Formula, Space group, Case, lab value, Functional, Remark, Result
Li2O6TaV, R3, -, -, PBEsol, -, hole mass (harmonic mean over directions) 1.811 m_e
wurtzite AlN, P63mc, +2.25% shear strain between [1-100] and [0001], -, PBEsol, -, energy relative to the unstrained cell 1.843 meV/atom; shear stress 2.509 GPa
Mo2W, Fmmm, "ε = +4.5% along [001], all other strain components zero", -, PBEsol, -, "density of states within about 0.2 eV of the Fermi level 0.591 states/eV per atom; mean Fermi velocity 7.050 10⁵ m/s; uniaxial stress, positive in tension 18.26 GPa"
fluorite-type cobalt disilicide, -, uniaxial strain ε = +2% along [111], -, GFN1-xTB (tight binding), without LO-TO splitting, top optical phonon 333 cm-1
HfWNbC3, P3m1, -, -, PBE, -, energy of formation -0.5 eV/atom
O6Pb2SnTi, P4/mmm, pressurized to 2 GPa, -, PBEsol, -, hole mass (harmonic mean over directions) 0.460 m_e
delta2-molybdenum mononitride, -, uniaxial strain ε = +1.5% along [11-20], "unstrained MoN (hexagonal, ordered, P63mc): band gap = 0 eV (a metal, no gap)", PBE, -, calculated band gap 0.0 eV
GaHSnSr, P3m1, -, volume = 22.59 Å³/atom (diffraction), PBE, -, volume 23 Å³/atom
BiLiSe3, R-3c, -, -, PBEsol, -, density of states within about 0.2 eV of the Fermi level 0.518 states/eV per atom
BaCrO2, P4/mmm, -, -, PBE, -, largest spin moment on one atom 3.019 μB
O8Si3Zr, P2/m, -, -, MACE-MPA-0+D3(BJ) (machine-learned potential), -, bulk modulus 271 GPa
ScInN2, R-3m, -1.5% uniaxial strain along [0001], -, r²SCAN, -, static permittivity 39